DFT results

At the DFT-r2SCAN level, RuWO5 (space group Amm2, no. 38) ((100) plane strained biaxially by +1.5%, remaining dimensions unchanged) shows a computed band gap of 0.00 eV.

At the HSE06+D3(BJ) level, C2H10N2O5 (space group P21212) (at 4 GPa) shows a computed band gap of 5.02 eV.

At the DD-RSH-CAM level, NaLiPb2Cl6 (space group R3, no. 146) shows a computed band gap of 5.76 eV.

According to DFT-HSE06, LaGa2Si2 (space group P-3m1, no. 164) (at the lattice parameters of LaAl2Si2) has a computed band gap of 0.00 eV.

According to rev-vdW-DF2, CuAlOSe (space group P4/nmm, no. 129) has a computed band gap of 0.00 eV.

According to DFT-HSE06, AgPb2GaS4 (space group Pmn21) has a computed band gap of 2.10 eV.

According to DSH, SrZnO2 (space group R-3m, no. 166) ((10-10) in-plane biaxial strain of +2%) has a computed band gap of 5.20 eV. Experimentally, SrZnO2 (Pnma) has a band gap of 3.95 eV (nanostructure, optical absorption edge).

According to DFT-HSE06, CsRb3Gd4Se8 (space group R-3m, no. 166) has a computed band gap of 2.49 eV.

According to B1WC, CdHg3Se2Te2 (space group Cmm2, no. 35) (remark: doubtful: the k-mesh, or the interpolation on it, may be too coarse) has a computed band gap of 0.42 eV.

According to DFT-HSE06, B2 RuAl ((110) plane strained biaxially by +1.6%, remaining dimensions unchanged) has a computed band gap of 0.00 eV. Experimentally, unstrained RuAl (Pm-3m) has a band gap of 0 eV (metallic, no gap).

According to r2SCAN+D3(BJ), O1-NiO2 (space group P-3m1) (+3.38% shear strain between [11-20] and [1-100]) has a computed band gap of 1.10 eV.

According to DFT-HSE06, Si2H4O2SSe (space group Pc, no. 7) has a computed band gap of 4.30 eV.

According to vdW-DF-cx, CrAs2 (space group Pnnm, no. 58) (moments alternating up-down-up-down) has a computed band gap of 0.00 eV.

At the HSE06+D3(BJ) level, NbNO2F6 (space group C2/m) (on the lattice of VNO2F6) shows a computed band gap of 6.04 eV.

According to DFT-PBEsol, HfGeN2O (space group Cc, no. 9) ((001) in-plane biaxial strain of -1.5%) has a computed band gap of 3.43 eV.

According to DFT (LDA), ZrPtSe2Te2 (space group P-3m1, no. 164) has a computed band gap of 0.00 eV.